Compound, Space group, Functional, Remark, Result, experimental value
ClFH₈N₂, F4̄3m, DFT (PBEsol), -, mean electronic relative permittivity 2.734; long-wavelength refractive index (mean over directions) 1.653; birefringence (extraordinary less ordinary index) 0.000, -
LuMg₃N₃O₃Sc₂, C2/m, HLE16, -, mean electronic relative permittivity 6.019; long-wavelength refractive index (mean over directions) 2.453, -
ordered Sr₀.₅Ca₀.₅WO₄, P2, DFT (PBEsol), -, mean electronic relative permittivity 4.179; long-wavelength refractive index (mean over directions) 2.044, -
Ge₆Mg₅O₂₄Zn₇, P1, DFT (PBEsol), -, mean electronic relative permittivity 3.258; long-wavelength refractive index (mean over directions) 1.805, -
AlGa₂Li₃O₆, C2/m, AK13, -, mean electronic relative permittivity 3.124; long-wavelength refractive index (mean over directions) 1.768, -
Ca₂FN, Fd3̄m, N12, -, mean electronic relative permittivity 4.303; long-wavelength refractive index (mean over directions) 2.074; birefringence (extraordinary less ordinary index) 0.000, -
ordered CdSe₀.₂₅S₀.₇₅, P4̄3m, DFT (PBEsol), doubtful, mean electronic relative permittivity 7.072; long-wavelength refractive index (mean over directions) 2.659, "CdSe0.25S0.75 (alloy, P63mc): refractive index 2.32 (film, transmission)"
Cd₅S₂Se₄Zn, P31m, DFT (PBEsol), doubtful, mean electronic relative permittivity 7.396; long-wavelength refractive index (mean over directions) 2.720, -
ordered Sn₀.₁₂₅Si₀.₈₇₅C, Pmm2, DFT (PBEsol), doubtful, mean electronic relative permittivity 7.452; long-wavelength refractive index (mean over directions) 2.730, -
ordered Cs₀.₅K₀.₅O₄Br, R3̄m, DFT (PBEsol), -, mean electronic relative permittivity 2.479; long-wavelength refractive index (mean over directions) 1.574; birefringence (extraordinary less ordinary index) -0.009, -
Cl₂ILi₂Tl, I4̄2m, DFT (PBEsol), -, mean electronic relative permittivity 3.928; long-wavelength refractive index (mean over directions) 1.982, -
BaTaSbO6, P312, DFT (PBEsol), -, mean electronic relative permittivity 3.848; long-wavelength refractive index (mean over directions) 1.962; birefringence (extraordinary less ordinary index) -0.251, -
cubic AlSb, -, DFT (r2SCAN), -, mean electronic relative permittivity 10.22; long-wavelength refractive index (mean over directions) 3.197; birefringence (extraordinary less ordinary index) 0.000, "electronic permittivity 10.24 (300 K), refractive index 3.2 (optical region)"
Ba6MoWO12, R-3, DFT (PBEsol), -, mean electronic relative permittivity 4.334; long-wavelength refractive index (mean over directions) 2.082; birefringence (extraordinary less ordinary index) -0.067, -
ordered Li₂SiSe₀.₅S₂.₅, Cm, DFT (PBEsol), -, mean electronic relative permittivity 4.605; long-wavelength refractive index (mean over directions) 2.146, -
ZnSiO3, R3m, DFT (PBEsol), -, mean electronic relative permittivity 4.098; long-wavelength refractive index (mean over directions) 2.024, ZnSiO3 (amorphous): refractive index 1.65 (at 589 nm)
CsSSnTe₂, P1̄, DFT (PBEsol), doubtful, mean electronic relative permittivity 10.66; long-wavelength refractive index (mean over directions) 3.265, -
AsO₁₂Sb₃Sc₄, R3m, DFT (PBEsol), -, mean electronic relative permittivity 4.644; long-wavelength refractive index (mean over directions) 2.155; birefringence (extraordinary less ordinary index) -0.129, -
BeMgTe₃Zn, P3m1, DFT (LDA), -, mean electronic relative permittivity 7.328; long-wavelength refractive index (mean over directions) 2.707, -
K₄NiPdTe₄, C2/m, DFT (PBEsol), doubtful, mean electronic relative permittivity 8.289; long-wavelength refractive index (mean over directions) 2.879, -
thorutite (O₆ThTi₂), -, r²SCAN+D3(BJ)-ATM, -, mean electronic relative permittivity 5.052; long-wavelength refractive index (mean over directions) 2.248, -
Zn4Si3GeO12, P-1, DFT (PBEsol), -, mean electronic relative permittivity 4.241; long-wavelength refractive index (mean over directions) 2.059, -
Bi6O8S, R-3, DFT (r2SCAN), -, mean electronic relative permittivity 6.214; long-wavelength refractive index (mean over directions) 2.493, -
ordered Sn₀.₅Si₀.₂₅Ge₀.₂₅O₂, C2, DFT (PBEsol), -, mean electronic relative permittivity 3.120; long-wavelength refractive index (mean over directions) 1.766, -
Na2BrCl, P4/mmm, DFT (PBEsol), -, mean electronic relative permittivity 2.747; long-wavelength refractive index (mean over directions) 1.657; birefringence (extraordinary less ordinary index) -0.004, -
Pb₄S₃Se₂Sn, Imm2, EV93, doubtful, mean electronic relative permittivity 16.00; long-wavelength refractive index (mean over directions) 4.000, -
CaSnZnCdO4, Pm, DFT (PBEsol), doubtful, mean electronic relative permittivity 5.948; long-wavelength refractive index (mean over directions) 2.439, -
CaZn7O8, P3m1, DFT (PBEsol), doubtful, mean electronic relative permittivity 4.971; long-wavelength refractive index (mean over directions) 2.229, -
ordered Li₄Sn₀.₅Ge₀.₅O₄, Amm2, DFT (PBEsol), -, mean electronic relative permittivity 3.173; long-wavelength refractive index (mean over directions) 1.781, -
CsH₂PdRb, Cmcm, DFT (PBEsol), doubtful, mean electronic relative permittivity 5.241; long-wavelength refractive index (mean over directions) 2.289, -
ellisite (Tl3AsS3), R3m, DFT (PBEsol), doubtful, mean electronic relative permittivity 11.37; long-wavelength refractive index (mean over directions) 3.372, -
CdMgO₆Zn₄, C2/m, DFT (PBEsol), doubtful, mean electronic relative permittivity 5.282; long-wavelength refractive index (mean over directions) 2.298, -